First-principles data

At the DFT (PBE) level, Ce2Cl3Br3 (Pm, No. 6) shows a volume of 29.1 Å³ per atom.

At the PET-OMAD-S (machine-learned potential) level, ScTaSnAs (Pmmn, No. 59) (remark: doubtful: it relaxed to a cell whose proportions differ from the given one's by over 8%) shows a volume of 20.5 Å³ per atom.

According to DFT (PBEsol), PtAu (Pm-3m) has a volume of 16.0 Å³ per atom.

At the PET-MAD-S 1.6+D3(BJ) (machine-learned potential) level, WMo3S2Se6 (Cm, No. 8) ((100) in-plane biaxial strain of -3%) shows a volume of 19.1 Å³ per atom.

At the r²SCAN+SOC level, rock-salt GeS (Fm-3m) (at 2 GPa) shows a volume of 19.1 Å³ per atom. As measured, GeS (Pnma) at ambient pressure has a volume of 20.48 Å³/atom (diffraction).

At the non-SCC DFTB (tight binding) level, Si5C3 (P-43m, No. 215) shows a volume of 15.0 Å³ per atom.

At the DFT (r2SCAN) level, K2CdZnAs2 (P-6m2) shows a volume of 28.3 Å³ per atom.

At the PET-OMAD-S (machine-learned potential) level, MgSnN2 (P3m1, No. 156) shows a volume of 14.0 Å³ per atom.

According to GFN1-xTB (tight binding), Sn3Si7 (R3m, No. 160) ((0001) in-plane biaxial strain of -0.8%) has a volume of 24.5 Å³ per atom.

At the DFT (PBE) level, SnSiO4 (Cmmm, No. 65) ((001) in-plane biaxial strain of +0.8%) shows a volume of 10.3 Å³ per atom.

According to PET-OMat-S (machine-learned potential), Y2MnNiPb2 (P-4m2, No. 115) has a volume of 23.4 Å³ per atom.

At the PET-OMAD-S (machine-learned potential) level, KOs2O6 (Fd-3m) shows a volume of 14.3 Å³ per atom. Experimentally, it has a volume of 14.25 Å³/atom (diffraction).

According to PET-MAD-S 1.6 (machine-learned potential), LuPdGe (P63mc, No. 186) has a volume of 18.6 Å³ per atom.

At the PET-OMAD-S (machine-learned potential) level, Cd3ZnTe2Se2 (Pm, No. 6) shows a volume of 29.6 Å³ per atom.

According to DFT (PBE), Ru3IrO8 (Cmmm, No. 65) ((010) in-plane biaxial strain of -1%) has a volume of 10.6 Å³ per atom.

At the SevenNet-0 (machine-learned potential) level, cubic SrHfO3 shows a volume of 14.2 Å³ per atom.

At the DFT (PBEsol) level, YScInN3 (P3m1, No. 156) shows a volume of 12.7 Å³ per atom.

At the PBE+D3(BJ) level, WMoS2Se2 (P3m1) shows a volume of 18.5 Å³ per atom.

According to DFT (PBEsol), Mo3Mn3Pt2 (P-6m2, No. 187) (+1.6% strain applied along the [1-100] axis) has a volume of 13.6 Å³ per atom.

According to rev-vdW-DF2, CdGeSb2Te5 (P3m1, No. 156) has a volume of 30.3 Å³ per atom.

According to DFT (PBE), Cd4As2S (P3m1) (-1% biaxial strain in the (0001) plane) has a volume of 29.8 Å³ per atom.

According to GFN1-xTB (tight binding), InB7P5As3 (Cm, No. 8) has a volume of 13.8 Å³ per atom.

At the DFT (PBE) level, IrSnO4 (Cmmm) (+1% biaxial strain in the (100) plane) shows a volume of 12.1 Å³ per atom.

At the DFT (PBEsol) level, cubic PbTiO3 shows a volume of 12.2 Å³ per atom. In the lab, PbTiO3 (P4mm) shows a volume of 12.62 Å³/atom (298 K, diffraction).